Computed values

Mg2Zn2S3Te [Amm2, No. 38], under uniaxial strain of -3.6% in the [010] direction
functional: DFT (PBEsol)
remark: without LO-TO splitting
ω_max(Γ): 391 cm^-1

intermetallic Rh2ZnIn [P4/mmm, No. 123]
functional: BEEF-vdW
theoretical VBM–CBM gap: 0.00 eV

KYIn2I5Cl [P1, No. 1]
functional: DFT (PBEsol)
volume per atom: 42.2 A^3/atom

Pt3Cd [P4/mmm], on the lattice of Pt3Au
functional: DFT-LDA
N(E) within ~0.2 eV of EF: 1.129 states/eV per atom
mean carrier speed at the Fermi energy: 3.499 10⁵ m/s

yttrium palladium telluride YPd5Te [P4/mmm, No. 123]
functional: DFT (PBEsol)
elastic modulus C44: 57.07 GPa
VRH Poisson's ratio: 0.374
polycrystalline longitudinal elastic wave velocity vl: 4.363 km s⁻¹
aggregate shear-wave velocity VS: 1.958 km s⁻¹
Debye temperature from elastic constants: 251.8 K

B2S3 [Cmc21, No. 36], under uniaxial strain of -0.5% in the [100] direction
functional: MGGAC
theoretical smallest direct gap: 2.942 eV

Zn2Si2P2SbAs [C2]
functional: DFT-LDA
directionally averaged hole effective mass (harmonic mean): 0.214 m0
G_VRH: 48.04 GPa
Young's modulus E in the Hill approximation: 120.3 GPa
frequency of the highest optical mode at Γ in the computed cell: 446.1 cm^-1
excess enthalpy over a mechanical mixture of I212121 ZnSiPAs and I212121 ZnSiPSb: 3.510 meV per atom
VRH Poisson's ratio: 0.252

SrRh2B2N [I4/mmm, No. 139], P = 10 GPa
functional: optPBE-vdW
volume per atom: 12.2 A^3/atom

La2FeZnO6 [R-3], at 15 GPa
functional: r2SCAN meta-GGA
remark: doubtful
volume per atom: 11.1 A^3/atom

palladium cadmium selenide Pd5CdSe [P4/mmm, No. 123]
functional: r2SCAN meta-GGA
enthalpy of formation: -0.33 eV atom⁻¹

hafnium aluminum sulfide HfAlS [P4/nmm, No. 129]
functional: DFT (PBEsol)
N(E) within ~0.2 eV of EF: 0.328 states/eV per atom
orientationally averaged unscreened plasma frequency: 4.417 eV
ħω_p,ab: 5.297 eV
ħω_p,c: 1.551 eV
directionally averaged resistivity–mean free path product: 18.16 10⁻¹⁶ Ω m²
ρλ figure of merit for basal-plane transport: 13.26 10⁻¹⁶ Ω m²

CaPdTe [P-6m2], on the lattice of SrPdTe
functional: r2SCAN meta-GGA
remark: doubtful
phonon-limited basal-plane resistivity at 300 K: 179.1 micro-ohm cm
c-axis resistivity due to electron-phonon scattering at 300 K: 239.8 micro-ohm cm
λ: 0.390
electron mean free path λ (300 K): 5.463 nm

intermetallic AgPd [P3m1, No. 156]
functional: vdW-DF3-opt2
N(E) within ~0.2 eV of EF: 0.766 states/eV per atom
mean carrier speed at the Fermi energy: 4.203 10⁵ m/s

Fe2Mn3Ni [C2/m]
functional: DFT (PBEsol)
remark: not the ground state; doubtful
density ρ: 9.004 g cm⁻³
nearest-neighbor distance averaged over all atoms: 2.414 Å
lattice constant a: 7.757 Å
b-axis lattice constant: 3.452 Å
cell parameter along the c axis: 4.888 Å
interaxial angle β in the conventional cell: 109.2 deg

tetragonal BaO2 [I4/mmm, No. 139], -4.5% (110) biaxial strain
functional: GLLB-SC
theoretical smallest direct gap: 5.209 eV

AlPTe3Se [P1, No. 1]
functional: r2SCAN meta-GGA
enthalpy of formation: -0.21 eV atom⁻¹

intermetallic Ti3Cu [I4/mmm, No. 139]
functional: rev-vdW-DF2
N(E) within ~0.2 eV of EF: 1.455 states/eV per atom
mean carrier speed at the Fermi energy: 1.851 10⁵ m/s

ordered Ga0.5Al0.5N [P4/mmm, No. 123]
functional: r2SCAN meta-GGA
lattice constant a: 2.924 Å
cell parameter along the c axis: 4.140 Å
density ρ: 5.851 g cm⁻³
nearest-neighbor distance averaged over all atoms: 2.068 Å
minimum first-shell coordination distance d_min of N: 2.068 Å
longest N–neighbour distance in the first coordination sphere: 2.070 Å

MgIr2Ga [P4/mmm], +1.5% biaxial strain in the (100) plane, other dimensions held
functional: r2SCAN+rVV10
N(E) within ~0.2 eV of EF: 0.258 states/eV per atom
mean carrier speed at the Fermi energy: 9.352 10⁵ m/s
E_strain: 9.291 meV per atom
mean in-plane normal stress in the tension-positive convention: 6.907 GPa

geikielite (MgTiO3) [R-3]
functional: HSE06 hybrid DFT
volume per atom: 10.2 A^3/atom
experiment: volume 10.25 Å³/atom (diffraction)

cadmium oxide CdO [P42/mnm, No. 136]
functional: r2SCAN+rVV10
remark: doubtful: the gap is so narrow that the bands may be crossed or inverted
theoretical VBM–CBM gap: 0.10 eV
experiment: CdO (Fm-3m): optical gap 2.5 eV (direct)

Sb2O5 [Fdd2, No. 43], -2% (001) biaxial strain
functional: HSE06 hybrid DFT
theoretical VBM–CBM gap: 2.93 eV
experiment: Sb2O5 (phase not stated): band gap 3.0 eV (anodic passive film on the metal)

Mo2ZrCN2 [I4/mmm, No. 139]
functional: DFT (PBEsol)
N(E) within ~0.4 eV of EF: 0.533 states/eV per atom
frequency of the highest optical mode at Γ in the computed cell: 715.5 cm^-1

LaRh2Si2N [I4/mmm, No. 139]
functional: r2SCAN+D3(BJ)
volume per atom: 15.7 A^3/atom